[DFT-r2SCAN] molybdenum sulfide selenide (MoSeS) (space group Cm, No. 8): calculated density = 5.61 g/cm³, energy relative to competing phases = 0 meV/atom, cohesive energy (E_coh) = 4.56 eV/atom
[r2SCAN+rVV10] Rb2Co3Ni6In6Sn5 (space group R-3m, No. 166): net spin moment = 0.0 μ_B/atom
[DFT-r2SCAN] Ba3ZnO (space group Cmcm, No. 63), (010) surface (remark: on (010), N next to Ba, H to O): E_ads(dissociated NH3, adjacent fragments, r2SCAN) = -0.30 eV
[HSEsol] TlAg3Zn8Al4Te16 (space group P-4m2, No. 115): E_f = -0.5 eV/atom
[DFT-r2SCAN] Eu6ClF13 (space group P21/m): incompressibility = 74 GPa
[r2SCAN+rVV10] SnGe9 (space group I-4, No. 82), (132) surface (remark: may be polar): γ_surf = 1.2 J/m^2
[DFT-r2SCAN] Ti2Se3S3 (space group Pm, No. 6), (101) surface: γ_surf = 0.1 J/m^2
[DFT-HSE06] iron(III) oxide (Fe2O3) (space group C2/m, No. 12): mean atomic volume = 11 Å3/atom; vs measured: Fe2O3 (R-3c): volume 10.06 Å³/atom (diffraction)
[DFT-HSE06] SrGe(BO3)2 (space group R-3, No. 148): calculated direct band gap = 6.88 eV
[DFT-r2SCAN] KGaPo2 (space group I4/mcm): E_f = -0.7 eV/atom
[r2SCAN+rVV10] Ca12Mg6Sb4As2S9 (space group C2/m, No. 12), neutral V_S defect, S-rich chemical potentials: energy of formation = 5.3 eV
[DFT-r2SCAN] Al3RuO6 (space group R3): calculated density = 5.06 g/cm³, energy relative to competing phases = 125 meV/atom, cohesive energy (E_coh) = 6.04 eV/atom
[r2SCAN+rVV10] ZrGe8Si3Se24 (space group P1, No. 1): E_f = -0.4 eV/atom
[DFT-r2SCAN] CsW9N12 (space group P-62m, No. 189): E_f = -0.4 eV/atom
[DFT-r2SCAN] CaBi4O9 (space group P2/c, No. 13), (010) surface: γ_surf = 0.6 J/m^2
[the study of doping limits (r2SCAN+rVV10, against HSE06's band edges)] chalcopyrite lithium aluminum telluride: p-type dopability limit above the valence band edge = 0.29 eV, CBM energy minus n-type Fermi-level pinning energy = 0.87 eV